Computed values

When MoGa$_4$ in Immm, #71 is calculated with PET-OMat-S (machine-learned potential), the volume is 17.6 Å³ per atom.
We ran PET-MAD-S 1.6 (machine-learned potential) on KLiPdBr$_4$ in Pmmm, #47 and found that its volume is 29.7 Å³ per atom.
When FeNi$_2$ZnAl$_2$ in Pm, #6 (uniaxially strained by -1% along [001]) is calculated with DFT-PBE, the volume is 12.0 Å³ per atom.
We ran DFT-PBEsol on Mg$_2$ZnO$_3$ in P$\bar{3}$m1, #164 and found that its volume is 9.5 Å³ per atom.
We ran MACE-MPA-0 (machine-learned potential) on Ag$_2$ZnSnO$_4$ in P$\bar{3}$m1, #164 and found that its volume is 14.5 Å³ per atom.
We ran DFT-PBEsol on HfZrCN in R3m, #160 (-1.5% isotropic strain within the (0001) plane) and found that its volume is 11.8 Å³ per atom.
When RbNaCO3 in P3m1 (-1% uniaxial strain along [0001]) is calculated with DFT-PBEsol, the volume is 15.7 Å³ per atom.
When ordered Ta$_{0.75}$Nb$_{0.25}$Al$_2$ in P3m1, #156 is calculated with PET-OMat-S (machine-learned potential), the volume is 15.8 Å³ per atom.
We ran MACE-MPA-0 (machine-learned potential) on Mo (molybdenum) and found that its volume is 15.6 Å³ per atom. Experiment gives it a volume of 15.57 Å³/atom (diffraction).
We ran vdW-DF-cx on AgAlSeS in I2$_1$2$_1$2$_1$, #24 and found that its volume is 22.9 Å³ per atom.
We ran DFT-PBE on polar orthorhombic zirconia and found that its volume is 11.7 Å³ per atom. Experiment gives it a volume of 11.28 Å³/atom (diffraction).
When CsKGe$_2$Cl$_6$ in P4/mmm, #123 (pressure: 3 GPa) is calculated with DFT-PBEsol, the volume is 25.5 Å³ per atom.